Hf4TiSn3O16 [#3] / DFT (r2SCAN) / bulk modulus: 197 GPa
Ni2GeO4 [#227] / r2SCAN+U+rVV10 / bulk modulus: 213 GPa; vs lab value: bulk modulus = 203 GPa
KICl2 [#62] / r2SCAN+rVV10 / bulk modulus: 16 GPa
tetragonal BiOCl / r2SCAN+rVV10 / bulk modulus: 61 GPa; vs lab value: BiOCl (P4/nmm): bulk modulus = 54 GPa (nanostructure, high-pressure X-ray diffraction)
Li3Rh2Ge [#164] / DFT (r2SCAN) / bulk modulus: 82 GPa
LaAl3O6 [C2/m] / DFT (r2SCAN) / bulk modulus: 154 GPa
Ti6Ga2O [Fm-3m] / DFT (r2SCAN) / bulk modulus: 146 GPa
Ca3Ni8ScO16 [#6] / DFT (r2SCAN) / bulk modulus: 197 GPa
CeTiO4 [#141] / r2SCAN+U / bulk modulus: 160 GPa
K2NiO3 [#63] / r2SCAN+U / bulk modulus: 40 GPa
Ba6Ru2NH12F [#128] / DFT (r2SCAN) / bulk modulus: 51 GPa
ScCoB2 [#63] / DFT (PBEsol) / bulk modulus: 219 GPa